DFT results

In31RuTe16Se32 (001) surface (space group Cm, no. 8) by r2SCAN+rVV10 → surface energy 0.46 J/m2
aluminium arsenite (space group R-3, no. 148) by HSE06+D3 → volume 12.0 Å³/atom
ErIrP (space group Pnma, no. 62) by PBEsol → density 13.31 g/cm³, energy above competing phases 6 meV/atom, states at Fermi level 0.46 per eV per atom
CaCuSn3 (space group Cmmm) by r2SCAN+rVV10 → computed band gap 0.00 eV
ScInS3 (space group P3m1, no. 156) by optB86b-vdW → formation energy -1.28 eV/atom
Pr2Co2Al (space group Immm) by r2SCAN → formation energy -0.12 eV/atom
Zn2Si2SbP3 (space group C2, no. 5) by r2SCAN → density 4.01 g/cm³, energy above competing phases 59 meV/atom, cohesive energy 3.39 eV/atom
pyrochlore Pt2In2O7, ion: Cu, by: interstitial, directions: 1 by r2SCAN (on a learned potential's structures, which DFT didn't relax again where its forces were small, with any size correction from that potential's own relaxations) → migration barrier for interstitial Cu along the easiest path 1.989 eV
Ba16FeSc7Mo8O48 (space group Fmmm, no. 69) by r2SCAN+U → volume 13.8 Å³/atom
CaCdO2 (space group P4/mmm, no. 123) by r2SCAN → computed band gap 0.99 eV; vs expt.: Cd0.5Ca0.5O (alloy, Fm-3m): optical gap = 2.83 eV
Ag2GeSeS2 (100) surface (space group Cmc2_1, no. 36) by r2SCAN → ionization energy 5.73 eV
Ba2La2O5 (space group C2/m, no. 12) by r2SCAN → formation energy -3.27 eV/atom
Ta2Nb3C4 (space group C2/m, no. 12), dilute-limit Au incorporation by r2SCAN → heat of solution of Au 3.08 eV, heat of solution of Au at saturation 3.08 eV, change of volume by one atom of Au 3.7 Å³
B2 nickel monosilicide by r2SCAN → root-mean-square Fermi velocity 8.29 10⁵ m/s, plasma frequency along a 5.91 eV, plasma frequency along b 5.91 eV, plasma frequency along c 5.91 eV
rock-salt columbium carbide (space group Fm-3m, no. 225), without spin polarization by r2SCAN+rVV10 → volume 11.2 Å³/atom; vs expt.: NbC (Fm-3m): volume = 11.16 Å³/atom (diffraction)
Ca2Sn3O8 (space group C2/m, no. 12) by a search for surface states (r2SCAN) → computed reach of empty surface states into the gap 0.00 eV, computed reach of filled surface states into the gap 0.07 eV, computed part of the gap that surface states fill 0.07 eV
Cu2BeGeS4 (space group I-4) by r2SCAN → computed least direct gap 1.43 eV
PbTi2SnO6 (space group Amm2, no. 38) by r2SCAN+U → bulk modulus 75 GPa
Cs2V5O13 (space group I4mm, no. 107) by r2SCAN+U+rVV10 → formation energy -2.39 eV/atom
Lu3Pd (space group Pnma), neutral Pd vacancy, Pd-rich by r2SCAN → formation energy 2.59 eV
Cu2GeTeS2 (space group Imm2) by r2SCAN → formation energy -0.30 eV/atom
V4C (space group I41/amd), pH: 7 by a Pourbaix diagram (r2SCAN, with tabulated energies of ions and oxides) → driving force to decompose in water at pH 7 and 0 V 1.63 eV per atom, share of its atoms other than O and H that dissolve or leave as gas at pH 7 and 0 V 20 %, volume of the solids with oxygen that it turns into at pH 7 and 0 V, over its own 1.7
Cu8Mg16In7WSe32 (space group P1, no. 1) by r2SCAN+rVV10 → formation energy -0.90 eV/atom
aluminium monosulfide (space group R3m, no. 160) by the study of doping limits (r2SCAN+rVV10, against HSE06's band edges) → n-type doping limit below the conduction-band bottom -0.86 eV, p-type doping limit above the valence-band top 0.07 eV, higher doping limit 0.07 eV
Mg2CdZn2Te5 (space group I-4m2, no. 119), Na atom occupying a Mg lattice site (NaMg) by the study of a defect (r2SCAN+rVV10, against HSE06's band edges, with one trapped carrier's self-interaction removed) → defect's formation energy in mid-gap, under the growth that favours it 0.38 eV, defect's formation energy in mid-gap on its cheapest site, under the growth that favours it 0.38 eV
LiAgIn2S4 (space group I-4, no. 82) by HSE06 → computed band gap 2.40 eV
Sc3Zr2N5 (010) surface (space group C2/m, no. 12) by r2SCAN → work function 2.04 eV
CuNb4Te2Se6 (100) surface (space group C2/m, no. 12) by r2SCAN+rVV10 → work function 5.34 eV
B-phase vanadium(IV) oxide by HSE06 → volume 11.3 Å³/atom; vs expt.: volume = 11.42 Å³/atom (diffraction)
monoclinic Nb6C5 by r2SCAN → density 7.70 g/cm³, energy above competing phases 54 meV/atom, cohesive energy 7.62 eV/atom, states at Fermi level 0.35 per eV per atom
W3B2 (space group Cmmm) by r2SCAN → mean surface energy of the equilibrium shape 2.961 J/m², share of the equilibrium shape on its main form of face 53 %, flatness of the equilibrium shape 1.03, elongation of the equilibrium shape 1.01, sphericity of the equilibrium shape 0.92, formation energy of a 5 nm particle -0.013 eV per atom
chalcopyrite copper aluminium ditelluride by r2SCAN → formation energy -0.42 eV/atom